Q: What does DFT (r2SCAN) give for Pt5Si2 (space group I4/mmm)?
A: The formation energy is -0.7 eV per atom.

Task: estimate the hybrid DFT (HSE06) result for Li2AlMoO4 (space group P2/c).
Answer: formation energy -2.3 eV per atom

Q: What does DFT-PBE give for InAlS2 (space group C2/c)?
A: The formation energy is -0.8 eV per atom.

Q: What does vdW-DF-cx give for Ca3PbSe4 (space group P4/mmm)?
A: The formation energy is -1.7 eV per atom.

Q: What does r2SCAN+rVV10 give for Rb3Pt2Sc3S10 (space group Cm)?
A: The formation energy is -1.5 eV per atom.

Q: What does DFT (r2SCAN) give for ScCdIn2 (space group P4/mmm)?
A: The formation energy is -0.4 eV per atom.

Q: What does r2SCAN+rVV10 give for CaMgTe2 (space group P4/nmm)?
A: The formation energy is -1.4 eV per atom.

Task: estimate the DFT (r2SCAN) result for Ba3Er4O9 (space group R3).
Answer: formation energy -3.5 eV per atom

Task: estimate the DFT (r2SCAN) result for Zn2Ru5Se10S2 (space group Pmn21).
Answer: formation energy -0.6 eV per atom

Task: estimate the r2SCAN+rVV10 result for K2AuBi (space group Cmcm).
Answer: formation energy -0.5 eV per atom

Task: estimate the DFT-PBE result for NaYF4 (space group P1).
Answer: formation energy -3.7 eV per atom
Experiment gives NaYF4 (alloy, P-6) a formation enthalpy of -2311 kJ/mol (298 K, oxide melt solution calorimetry).

Task: estimate the DFT (r2SCAN) result for NaTl3F6 (space group Fm-3m).
Answer: formation energy -2.2 eV per atom

Task: estimate the DFT (r2SCAN) result for zircon-type PuSiO4.
Answer: formation energy -3.3 eV per atom

Task: estimate the DFT (r2SCAN) result for K2MnIO6 (space group I4/mmm).
Answer: formation energy -1.3 eV per atom

Task: estimate the DFT (r2SCAN) result for Lu2Pt3Au3 (space group R-3m).
Answer: formation energy -0.9 eV per atom

Q: What does DFT (r2SCAN) give for Li12Ca4La (space group P-6m2)?
A: The formation energy is 0.0 eV per atom.